Simulation summary

orthorhombic Sr$_{2}$Si | HSEsol | mean atomic volume: 32.3 Å3/atom [measured: volume 33.35 Å³/atom (diffraction)]
TaCu$_{3}$TeSe$_{2}$S (Cm) | r2SCAN+rVV10 | net magnetic moment μ: 0.00 μB per atom
Ta2NiAs (P21/m), (11-2) surface, no spin | r2SCAN meta-GGA | surface formation energy: 1.81 J/m^2
Ga$_{2}$BaO$_{4}$ (P6$_{3}$) | HSE06 hybrid DFT | ΔE$_{f}$: -2.32 eV per atom
Mg4Mo2O9 (C2/c) | HSEsol (remark: the magnetic order is undecided) | net magnetic moment μ: 0.13 μB per atom
MgHo$_{4}$S$_{7}$ (Cm) | r2SCAN+rVV10 | ΔE$_{f}$: -2.29 eV per atom
cubic GaSb | r2SCAN+rVV10 | net magnetic moment μ: 0.00 μB per atom
Al$_{9}$Mn$_{3}$Ca (C2/m) | r2SCAN meta-GGA | modulus of elasticity in shear: 66 GPa | Young's modulus (Y): 156 GPa
Sn$_{3}$Y$_{10}$Sb$_{3}$ (P$\bar{6}$2m) | r2SCAN meta-GGA (remark: the magnetic order is undecided) | net magnetic moment μ: 0.00 μB per atom
Zn$_{2}$Mg$_{3}$Ba (P6/mmm), spin-orbit: if heavy | phonons alone in r2SCAN, at 300 K | resistivity due to phonon scattering at room temperature, calculated with the r2SCAN functional and any correction for spin-orbit interaction: 22.46 μΩ cm | electronic mean free path ℓ at room temperature from r²SCAN, with any spin–orbit coupling correction included: 6.1 nm
AlFe$_{2}$Nd (Pmma) | r2SCAN meta-GGA (remark: 4f moments left out; the magnetic order is undecided) | maximum on-site magnetic moment: 2.53 μ_B | net magnetization: 0.66 T | unsigned degree of spin polarisation at E$_{F}$: 4 % | lowest energy among non-FM spin configurations, referenced to FM: 1 meV per magnetic atom
InSb$_{4}$Te$_{7}$ (P$\bar{3}$m1) | r2SCAN meta-GGA | ΔE$_{f}$: -0.17 eV per atom
Y$_{4}$As$_{3}$ (R$\bar{3}$m) | r2SCAN+rVV10 | ΔE$_{f}$: -1.51 eV per atom
SnGa$_{2}$Te (I$\bar{4}$2d) | r2SCAN, on the structure from HSEsol, of the electrons alone, at long wavelengths | index of refraction computed with r²SCAN: 3.982 | r2SCAN birefringence: 0.087
CdMg$_{2}$Te$_{3}$ (Cc) | a model fitted to full electron-phonon transport (PBEsol, on bands fitted to HSE06's, with spin-orbit coupling) | peak directionally averaged thermoelectric power factor for holes, predicted by a model fit to full matrix elements: 8.3 μW/(cm K²)
Ge4Te3S (Pmn21) | r2SCAN+rVV10 | ΔE$_{f}$: -0.05 eV per atom
BaAg2Te2 (Pnma), gap: G0W0 | r2SCAN with the gap of G₀W₀@r2SCAN, with independent particles | max. principal optical refractive index extrapolated to zero photon energy: 2.99 | single-oscillator energy E$_{0}$: 3.8 eV
B2 AlCo (Pm$\bar{3}$m) | r2SCAN+rVV10 | modulus of elasticity in shear: 140 GPa | Young's modulus (Y): 334 GPa [measured: Young's modulus 300 GPa]
V6Mo5Fe (Immm), (123) surface | r2SCAN meta-GGA | surface formation energy: 2.83 J/m^2
Ag2SbSe3 (Pnma), (101) surface | r2SCAN+rVV10 | work function Φ: 4.99 eV
Ca2FeTaO6 (P21/m) | r2SCAN meta-GGA | modulus of elasticity in shear: 93 GPa | Young's modulus (Y): 236 GPa
CoTiO3 (R-3) | Meep, on r2SCAN with the gap of HSE06 | dense-line contrast of the mask: 99.9 % | mask-induced best-focus difference between two pitches: 15.2 nm
BaGaGe (P63/mmc) | r2SCAN meta-GGA | bulk modulus: 46 GPa
PbCd$_{3}$Ca$_{4}$ (I4/mmm) | r2SCAN meta-GGA | mean atomic volume: 28.2 Å3/atom